| Compound | Space group | System | Theory | Remark | Result | experiment |
|---|---|---|---|---|---|---|
| alpha-HGaO₂ | Pnma, no. 62 | uniaxial [010] strain of -0.75% | PBEsol | - | elastic strain energy 0.400 meV/atom; uniaxial stress σ (positive in tension) -2.094 GPa | - |
| metallic silver | C2/m, no. 12 | biaxially strained by -1.2% in the (001) plane | PBE | - | density of states within about 0.2 eV of the Fermi energy 0.272 states/eV per atom; mean carrier speed at the Fermi energy 13.96 10⁵ m/s; elastic strain energy 1.817 meV/atom; average in-plane normal stress (+ tensile, − compressive) -1.119 GPa | - |
| TiSnS2Se2 | - | sheet | PBEsol | - | formation energy per atom -0.75 eV atom⁻¹ | - |
| molybdenum monophosphide | P6₃/mmc, no. 194 | biaxially strained by +2% in the (0001) plane | rev-vdW-DF2 | - | total DOS at the Fermi energy 0.441 states/eV per atom; mean carrier speed at the Fermi energy 5.720 10⁵ m/s; elastic strain energy 12.36 meV/atom; average in-plane normal stress (+ tensile, − compressive) 6.616 GPa | - |
| ordered AlP₀.₅As₀.₅ | P3m1, no. 156 | uniaxial [0001] strain of -2.4% | GW (G0W0 from PBE) | - | computed smallest valence-to-conduction band gap at the same k-point 2.595 eV | - |
| ordered Cd₀.₅Zn₀.₅Te | R3m, no. 160 | sheared by +1.2% between the [11̄00] and [0001] axes | mBJ | - | computed smallest valence-to-conduction band gap at the same k-point 1.915 eV | - |
| Hf₄Ti₃N₇ | C2/m, no. 12 | - | PET-OMAD-S (machine-learned potential) | without LO-TO splitting | maximum zone-center phonon frequency (no LO-TO splitting) 641 1/cm | - |
| defect chalcopyrite cadmium indium telluride | - | uniaxial [001] strain of +0.8% | PBEsol | - | lattice parameter a 6.216 Å; lattice constant c 12.52 Å; crystallographic density Dx 5.853 g cm⁻³; average nearest-neighbor distance ⟨dNN⟩ 2.809 Å; distance from cadmium to the closest atom in its first coordination shell 2.821 Å; first-shell Cd bond distance (max.) 2.821 Å | unstrained CdIn2Te4 (I-4): a = 6.205, c = 12.401 Å (X-ray diffraction); unstrained CdIn2Te4 (defect chalcopyrite, I-4): density 5.9 g/cm³ |
| TaVNb2O10 | Cm | at 10 GPa | PBEsol | - | volume 11.5 Å3/atom | - |
| SnPS₃ | - | 2D sheet | PBE | - | valence band maximum below the vacuum level 5.80 eV | - |
| MgZn₅S₃Se₃ | P3m1, no. 156 | - | TPSS | doubtful: it includes the strain energy of another functional's geometry | formation energy per atom -0.84 eV atom⁻¹ | - |
| TiV₂NbSe₈ | Cmm2, no. 35 | - | LDA | - | net spin moment 0.02 Bohr magnetons per atom | - |
| Nb₄ZrN₅ | R3̄m, no. 166 | - | LDA | - | density of states within about 0.2 eV of the Fermi energy 0.463 states/eV per atom | - |
| CaPdF₆ | R3̄, no. 148 | - | HSE06 | - | computed smallest valence-to-conduction band gap at the same k-point 4.253 eV | - |
| NbRuAl2 | I-4m2 | - | PBE | - | volume 15.3 Å3/atom | - |
| RbLi₆BiO₆ | R3̄m, no. 166 | - | revPBE+D3(BJ) | doubtful: it includes the strain energy of another functional's geometry | formation energy per atom -1.76 eV atom⁻¹ | - |
| Pb2SiGeN4 | P3m1 | +2% biaxial strain in the (0001) plane, other dimensions held | PET-OMat-S+D3(BJ) (machine-learned potential) | - | elastic strain energy 11.12 meV/atom; average in-plane normal stress (+ tensile, − compressive) 5.406 GPa | - |
| WReS₄ | P6̄m2, no. 187 | - | PBE | doubtful: it includes the strain energy of another functional's geometry | formation energy per atom -0.60 eV atom⁻¹ | - |
| ZrNb₂N₃ | Immm, no. 71 | - | TPSS | - | density of states within about 0.2 eV of the Fermi energy 0.341 states/eV per atom | - |
| HfZrGe2O8 | I-4 | -1% biaxial strain in the (001) plane | HSE06@PBE | - | computed smallest valence-to-conduction band gap at the same k-point 6.208 eV | - |
| SnC₇ | P4̄3m, no. 215 | using the GeC₇ cell parameters | GFN1-xTB (tight binding) | - | hole effective mass (harmonic mean over directions) 0.572 m₀ | - |
| Fe₄Ni | Fmmm, no. 69 | (001)-plane biaxial strain: +2%, cell clamped out of plane | EAM (force field) | - | elastic strain energy 12.86 meV/atom; average in-plane normal stress (+ tensile, − compressive) 8.722 GPa | - |
| TiWSi₄ | Amm2, no. 38 | - | PBE | doubtful: it includes the strain energy of another functional's geometry | formation energy per atom -0.21 eV atom⁻¹ | - |
| Mg5S4Se | R3m | - | MACE-MPA-0 (machine-learned potential) | - | bulk elastic modulus 54 GPa | - |
| Sb₃As | R3̄m, no. 166 | biaxially strained by -1.5% in the (0001) plane | PET-OMAD-S (machine-learned potential) | without LO-TO splitting | maximum zone-center phonon frequency (no LO-TO splitting) 165 1/cm | - |
| Ni₇Ru | Im3̄m, no. 229 | using the Fe₇Ru cell parameters | LDA | - | density of states within about 0.2 eV of the Fermi energy 1.887 states/eV per atom; highest spin magnetic moment among all atomic sites 0.000 Bohr magnetons | - |
| BeTi | Pm3̄m, no. 221 | - | HSE06 | - | computed Eg 0.00 eV | - |
| ordered Hf₀.₅Ti₀.₅N | P4/mmm, no. 123 | uniaxial [110] strain of -1.6% | r2SCAN | - | lowest zone-centre optic mode frequency (negative when imaginary) 202.0 1/cm | - |
| fluorite titanium(IV) oxide | - | - | PBEsol | - | formation energy per atom -2.90 eV atom⁻¹ | TiO2 (phase not stated): formation enthalpy -909 kJ/mol (298 K) |
| Sc2InAlN4 | Cmmm | +2% uniaxial strain along [100] | PBE | - | hole effective mass (harmonic mean over directions) 0.276 m₀; elastic strain energy 4.473 meV/atom; uniaxial stress σ (positive in tension) 6.455 GPa | - |
| TiHf₂C₂N | P3m1, no. 156 | - | r2SCAN | - | formation energy per atom -1.43 eV atom⁻¹ | - |
| KMnP | P4/nmm, no. 129 | biaxially strained by -1.5% in the (001) plane | PBE | not the ground state | volume 25.1 Å3/atom | unstrained KMnP (P4/nmm): volume 22.77 Å³/atom (diffraction) |